Calculated properties

At the rev-vdW-DF2 level, Pb substituting for Ga in CoGaSn (F-43m) (1 in 8) shows a DOS near EF (about ±0.4 eV) of 0.740 states/eV per atom.
At the HSEsol level, Co2 Ta1 V3 (Fmm2, orthorhombic) shows a DOS near EF (about ±0.4 eV) of 0.655 states/eV per atom and a ΔH_mix relative to Ta2Co (I4/mcm) and V2Co (I4/mcm) of 30.54 meV/atom.
According to HSE06, Al4 Pd1 Ru3 (Pmmm, orthorhombic) has a DOS near EF (about ±0.4 eV) of 0.270 states/eV per atom.
At the r²SCAN level, Ga2 Mg6 Sr1 (P4/mmm, tetragonal) shows a DOS near EF (about ±0.4 eV) of 0.362 states/eV per atom.
At the r2SCAN+SOC level, Hf5 N6 Nb1 (R32, rhombohedral) shows a DOS near EF (about ±0.4 eV) of 0.273 states/eV per atom.
According to r²SCAN, substitutional Co on the In site in damiaoite (PtIn2) (site fraction 1/16) (remark: doubtful) has a DOS near EF (about ±0.4 eV) of 0.395 states/eV per atom, a near-EF spin polarization of -3.60 % and a net spin magnetic moment per cell of 2.223 Bohr magnetons.
According to LDA, substitutional Pt on the Ir site (9-fold site) in Ir5 Sn7 (I4mm, tetragonal) (site fraction 1/15) has a DOS near EF (about ±0.4 eV) of 0.377 states/eV per atom.
At the PBEsol level, As substituting for Cr in Cr (Im-3m) (1 in 32) shows a DOS near EF (about ±0.4 eV) of 0.751 states/eV per atom.
According to r²SCAN, Hf3 N8 Sc3 W1 (R-3m, rhombohedral) has a DOS near EF (about ±0.4 eV) of 0.288 states/eV per atom.
At the HSE06 level, Li substituting for Pd (next to 6 Ge, 2 Ni and 2 Pt) in PtPd2Ni5Ge8 (Pm) (1 in 4) shows a DOS near EF (about ±0.4 eV) of 0.235 states/eV per atom.
At the vdW-DF-cx level, a neutral H interstitial in TiV2Cr (P4/mmm) (32-atom cell) shows a DOS near EF (about ±0.4 eV) of 1.375 states/eV per atom.
According to PBEsol, a neutral Ta vacancy defect (16-fold site) in Ta12 V1 (R-3m, rhombohedral) (supercell of 52 atoms) has a DOS near EF (about ±0.4 eV) of 0.996 states/eV per atom.
According to PBEsol, Hf2 Ni9 Y1 (C2/m, monoclinic) has a DOS near EF (about ±0.4 eV) of 0.977 states/eV per atom.
According to r²SCAN, Cd1 Hg2 Ti1 (P4/mmm, tetragonal) has a DOS near EF (about ±0.4 eV) of 0.576 states/eV per atom, a near-EF spin polarization of -6.80 % and a maximum local spin moment of 1.380 Bohr magnetons.
At the PBEsol level, substitutional Ta on the W site in Cu1 Nb4 Ru1 W2 (R-3m, rhombohedral) (site fraction 1/8) shows a DOS near EF (about ±0.4 eV) of 0.609 states/eV per atom.
According to MS1, Ta5VSn2 (P-4m2) has a DOS near EF (about ±0.4 eV) of 1.038 states/eV per atom.
According to r²SCAN, Al6 Ba1 Rh1 (P4/mmm, tetragonal) has a DOS near EF (about ±0.4 eV) of 0.363 states/eV per atom.
At the r²SCAN level, Al1 Pd2 Pt13 (P4/mmm, tetragonal) (well-separated dopants) shows a DOS near EF (about ±0.4 eV) of 1.214 states/eV per atom and a pair interaction energy E_int (negative values indicate attraction) of 0.165 eV.
At the r²SCAN level, substitutional Cd on the Ge site in beta-molybdenum digermanide (I4/mmm, tetragonal) (5.56% Cd doping) shows a DOS near EF (about ±0.4 eV) of 0.311 states/eV per atom.
According to PBEsol, Zr3Ti3FeSe2 (P31m) has a DOS near EF (about ±0.4 eV) of 0.805 states/eV per atom.
According to BEEF-vdW, Pt substituting for V in VTe2 (P-3m1) (1 in 9) has a DOS near EF (about ±0.4 eV) of 0.707 states/eV per atom, a near-EF spin polarization of 52.94 %, a net spin magnetic moment per cell of 10.77 Bohr magnetons and a maximum local spin moment of 1.529 Bohr magnetons.
At the HISS level, a neutral Ag vacancy defect (site 3 of 4) in Ag4 Cu1 In3 (P3m1, trigonal) (supercell of 32 atoms) shows a DOS near EF (about ±0.4 eV) of 0.245 states/eV per atom.
At the r²SCAN level, Cu substituting for Co in W2IrCo (P4/mmm) (1 in 8) shows a DOS near EF (about ±0.4 eV) of 0.517 states/eV per atom.
According to HISS, Nb substituting for Ta in TaW5Mo3 (P-1) (1 in 4) has a DOS near EF (about ±0.4 eV) of 0.310 states/eV per atom.
At the LDA level, Ru2Al3 (I4/mmm) shows a DOS near EF (about ±0.4 eV) of 0.339 states/eV per atom.
At the PBEsol level, substitutional Nb on the Mo site in Co1 Mo2 Rh1 (P4/mmm, tetragonal) (site fraction 1/16) shows a DOS near EF (about ±0.4 eV) of 0.745 states/eV per atom.
According to HSE12, substitutional Ag on the Cu site in Cu2 Pd1 Sc8 (C2/m, monoclinic) (12.5% Ag doping) has a DOS near EF (about ±0.4 eV) of 0.505 states/eV per atom.
According to AM05, Ge6 Mn6 Y1 (P6/mmm, hexagonal) has a DOS near EF (about ±0.4 eV) of 0.597 states/eV per atom, a near-EF spin polarization of 15.78 % and a maximum local spin moment of 1.922 Bohr magnetons. In the lab, it shows an ordered moment of 1.98 μB (for Mn, 2 K, neutron diffraction).
At the HSE06 level, a neutral Y-on-Cu antisite defect in Cu1 O1 Y3 (Cmcm, orthorhombic) (supercell of 30 atoms) shows a DOS near EF (about ±0.4 eV) of 0.601 states/eV per atom.
At the SCAN level, Ag1 Pd1 Sn1 Zr1 (F-43m, cubic) shows a DOS near EF (about ±0.4 eV) of 0.352 states/eV per atom.
At the BEEF-vdW level, Hf5 N6 Ti1 (P-6m2, hexagonal) shows a DOS near EF (about ±0.4 eV) of 0.261 states/eV per atom.
According to r2SCAN+SOC, neutral B in an interstitial position in ordered W0.5Mo0.5CuAl4 (P312, trigonal) (supercell of 36 atoms) has a DOS near EF (about ±0.4 eV) of 0.457 states/eV per atom.